Formula	Space group	Case	Theory	Remark	Result	experiment
Sr₂Mn₂O₅	P4/mmm, tetragonal	started as P4/mmm	PBEsol	not the ground state	density of states within about 0.2 eV of the Fermi level 0.123 states/eV per atom; spin polarisation near the Fermi level 40.09 %; largest spin moment on one atom 3.192 μB; energy relative to the Pbam structure 18.12 meV/atom	Sr2Mn2O5 (Pbam): ordered moment 3.44 μB (for Mn, at 20 K, by neutron diffraction, on a powder)
Ga₃AlN₂P₂	Cmm2, orthorhombic	-	PBEsol	without LO-TO splitting	highest zone-center phonon frequency 550 cm⁻¹	-
NiAs-type ScTe	-	-	SCAN	-	density of states within about 0.2 eV of the Fermi level 0.681 states/eV per atom; mean Fermi velocity 3.811 10⁵ m/s	-
CaTiO₃	P4mm, tetragonal	-	PBE	-	mean electronic relative permittivity 5.531; long-wavelength refractive index (mean over directions) 2.352; birefringence (extraordinary less ordinary index) -0.110	CaTiO3 (Pnma): electronic permittivity 6 (300 K); CaTiO3 (orthorhombic, Pnma): refractive index 2.33 (at 589 nm); CaTiO3 (perovskite, Pnma): size of the birefringence 0.017 (at 589 nm)
NbZrV2Si4	Pmm2	at 4 GPa	WC	-	density of states within about 0.2 eV of the Fermi level 0.688 states/eV per atom	-
HfZr₂TiO₈	Pmm2, orthorhombic	-	PET-OMat-S (machine-learned potential)	-	volume 11.1 Å³ per atom	-
Ge₂Si	I-4m2, tetragonal	-	PBE	-	volume 22.7 Å³ per atom	-
Hf₂ZrTiSe₈	I-42m, tetragonal	-	HSE06	-	calculated smallest direct gap 1.100 eV	-
CdHgSTe	P4/mmm, tetragonal	-	r2SCAN	-	density of states within about 0.2 eV of the Fermi level 0.210 states/eV per atom; mean Fermi velocity 8.227 10⁵ m/s	-
NaGdGa₆	P4/mmm, tetragonal	-1.5% biaxial strain in the (110) plane	PW91	-	density of states within about 0.2 eV of the Fermi level 0.501 states/eV per atom; spin polarisation near the Fermi level -6.86 %; largest spin moment on one atom 6.977 μB	-
PbGe₂SeTe₂	P3m1, trigonal	-	r2SCAN	-	hole mass (harmonic mean over directions) 0.251 m_e	-
Hg4TeSeS2	Cm	on the lattice of Cd4TeSeS2	r2SCAN	-	calculated band gap 0.00 eV	-
EuPt2S2Se	P41212	-	PBE+U	-	formation energy -1.05 eV per atom	-
WCo₂Cu	P3m1, trigonal	-	MACE-MPA-0 (machine-learned potential)	without LO-TO splitting	highest zone-center phonon frequency 234 cm⁻¹	-
CsCl-type MgRh	Pm-3m, cubic	-	PBEsol	-	elastic constant C44 82.16 GPa; Poisson's ratio (Hill average) 0.291; longitudinal speed of sound in a polycrystal 5.446 km/s; transverse speed of sound in a polycrystal 2.956 km/s; elastic Debye temperature 401.3 K	-
Sr₂LaFeO₆	R-3, rhombohedral	-	PBEsol+U	-	largest spin moment on one atom 2.863 μB	-
SnNbGe₂	P-4m2, tetragonal	-	MACE-MPA-0 (machine-learned potential)	-	elastic constant C44 4.68 GPa; Poisson's ratio (Hill average) 0.465; longitudinal speed of sound in a polycrystal 3.439 km/s; transverse speed of sound in a polycrystal 0.883 km/s; elastic Debye temperature 99.14 K	-
ScCu2GaO4	P-3m1	-1.6% uniaxial strain along [0001]	MACE-MPA-0 (machine-learned potential)	-	energy relative to the unstrained cell 2.865 meV/atom; uniaxial stress, positive in tension -4.581 GPa	-
Cd6SSe2Te3	C2	-	PBE	-	density 6.568 g/cm³; mean distance to the nearest neighbour 2.748 Å; lattice constant a 7.176 Å; lattice constant b 12.91 Å; lattice constant c 7.245 Å; β of the conventional cell 110.0 °	-
YSc₄N₅	Immm, orthorhombic	-	PBE	-	lattice constant a 3.243 Å; lattice constant b 4.612 Å; lattice constant c 16.26 Å; density 4.627 g/cm³; mean distance to the nearest neighbour 2.256 Å	-
Hf2TiC2O	I4/mmm	-	rev-vdW-DF2+U	-	calculated band gap 0.00 eV	-
TiSi₂O₆	C2, monoclinic	on the lattice of Si2GeO6	HSE06	-	calculated smallest direct gap 6.299 eV	-
BaCaHfTiO₆	F-43m, cubic	-	RPBE	-	formation energy -2.97 eV per atom	-
SnSe₂	-	2D form	PBE	-	electron affinity 5.25 eV	-